First-principles data

Mg (magnesium metal) (Fm-3m, No. 225), (311)-oriented surface, d_slab = 8.1 Å by WC (remark: doubtful: it includes the strain energy of another functional's geometry) -> surface energy 0.8 J/m² [expt.: Mg (P63/mmc): mean surface energy = 0.79 J/m²]
N2 Sc1 Y1 (P3m1, No. 156), neutral N vacancy (V_N) (site 1 of 6), pure-element reservoirs, 36-atom supercell by DFT (PBEsol) -> defect formation energy 3.3 eV
ordered Mg0.75Zn0.25O (P4/mmm, No. 123), neutral O vacancy (V_O) (site 3 of 3), in-plane strain: +1.6% biaxial, plane: (001), cell size: 32 atoms, μi = μi(pure element) by PBE+D3(BJ) (remark: doubtful: it includes the strain energy of another functional's geometry) -> defect formation energy 5.5 eV
Ga10SbP7As2 (Pm) by PET-MAD-S 1.6 (machine-learned potential) -> energy of formation -0.4 eV per atom
Cl6 Cs2 Ga1 Na1 (R-3m, No. 166) by DFT (PBEsol) -> energy of formation -1.7 eV per atom
Ag1 S2 Sc1 (R3m, No. 160), (11-20)-oriented surface, d_slab = 5.6 Å by HSE06 hybrid DFT -> ionization potential 6.3 eV
C3 Mo2 W1 (P-6m2, No. 187), neutral N interstitial (N_i), 24-atom supercell by DFT (PBE) -> density of states within about 0.4 eV of the Fermi level 0.188 states/eV per atom
S1 Se1 Sn1 (C2/m, No. 12), nanosheet, 2 layers thick by MACE-MPA-0+D3(BJ) (machine-learned potential) -> cleavage energy 0.4 J/m²
orthorhombic osmium diboride (Pmmn, No. 59), (100)-oriented surface, d_slab = 8.7 Å by r2SCAN meta-GGA -> density of states within about 0.2 eV of the Fermi level 0.231 states/eV per atom
CsNiCl3-type caesium cadmium bromide, Ag incorporated on the Cd sublattice (Ag_Cd), 1 out of 6 by DFT (PBEsol) -> largest spin moment on one atom 0.272 μB
Mg1 Te3 Zn2 (Imm2, No. 44) by PBE0@PBE -> calculated widest gap near the Fermi level 3.168 eV, calculated gap between filled and empty levels 3.168 eV
In3Al2P4Sb (Cm), (010) surface, 6.2 Å film by SCAN (remark: doubtful: it includes the strain energy of another functional's geometry) -> surface energy 0.8 J/m²
TiSiC2 (R3m), (11-20) surface, 9.6 Å film by DFT (PBEsol) -> electron affinity 3.5 eV
InTaO4 (indium orthotantalate) (Cmcm, No. 63) by PET-OMAD-S (machine-learned potential) -> volume 15 Å³ per atom [expt.: InTaO4 (P2/c): volume = 11.98 Å³/atom (diffraction)]
SnPbGe2Si20 (P1) by GFN1-xTB (tight binding) -> bulk modulus 76 GPa
Al2 Ga1 P3 (P3m1, No. 156), Si incorporated on the Al sublattice (Si_Al) (site 2 of 2), 1 out of 8 by SevenNet-0 (machine-learned potential) -> substitution energy 1.1 eV
SiC (Amm2), neutral C vacancy (next to 2 C), under +3% of biaxial strain in the (001) plane (on the ordered crystal's own axes), 32-atom cell, Si-rich by PET-OMAD-S (machine-learned potential) -> defect formation energy 2.2 eV
ordered Ni2Ge0.25Si0.75 (Pm, No. 6) by PET-OMat-S (machine-learned potential) -> volume 11 Å³ per atom
Sb2 Se1 Te2 (R3m, No. 160), nanosheet, 1L by DFT-LDA -> calculated smallest direct gap 0.850 eV [expt.: bulk Sb2 Se1 Te2 (alloy, R-3m): band gap = 0.42 eV (98 K, FTIR)]
ordered Mg0.5Zn0.5O (P4/mmm, No. 123), (110)-oriented surface, d_slab = 12.7 Å by r2SCAN meta-GGA -> surface energy 0.9 J/m²
Co1 Cu1 Ni1 Sn1 (P2_1/m, No. 11), (010)-oriented surface, d_slab = 4.3 Å by DFT (PBE) -> mean distance to the nearest neighbour 2.483 Å, distance between the film's outermost nuclei 2.715 Å, shortest distance between two atoms 2.250 Å
tetragonal perovskite barium titanium oxide by DFT (PBEsol) -> lattice constant a 3.968 Å, lattice constant c 4.069 Å [expt.: a = 3.98, c = 4.018 Å (tetragonal)]
rock salt indium(III) phosphide, (110)-oriented surface, d_slab = 9.8 Å by rev-vdW-DF2 -> work function 4.8 eV [expt.: InP (F-43m): work function = 4.65 eV ((110) face)]
α-stannous oxide (P4/nmm, No. 129), nanosheet, 1L by DFT-LDA -> electron affinity 2.5 eV [expt.: SnO (P4/nmm): electron affinity = 3.8 eV (printed film about 4 nm thick, UPS)]
Hf1 O8 Si1 Sn2 (P-1, No. 2) by DFT (PBEsol) (remark: doubtful: it includes the strain energy of another functional's geometry) -> energy of formation -2.3 eV per atom
HfCoSi (F-43m), (110) surface, 6.1 Å film by PET-OMat-S (machine-learned potential) -> surface energy 1.7 J/m²
Br2 Ga1 Ni1 S2, nanosheet by r2SCAN meta-GGA -> net moment 0.0 μB per atom
Sc4Au4SnGe3 (P-43m) by PET-OMat-S (machine-learned potential) -> volume 21 Å³ per atom
SnGeSe2 (Pmc21), sheet, 1 layer by rVV10 (remark: doubtful) -> ionization potential 4.9 eV
rock salt scandium monoantimonide, (001)-oriented surface, d_slab = 17.7 Å by RPBE -> density of states within about 0.2 eV of the Fermi level 0.155 states/eV per atom
ordered Cd0.5Zn0.5O (Pmc2_1, No. 26), (010)-oriented surface, d_slab = 18.2 Å by HSE06@PBE -> calculated smallest direct gap 1.474 eV
orthorhombic chromium monoarsenide, (100)-oriented surface, d_slab = 11.2 Å by r2SCAN meta-GGA -> calculated band gap 0.0 eV [expt.: bulk CrAs (Pnma): band gap = 0 eV (a metal, no gap)]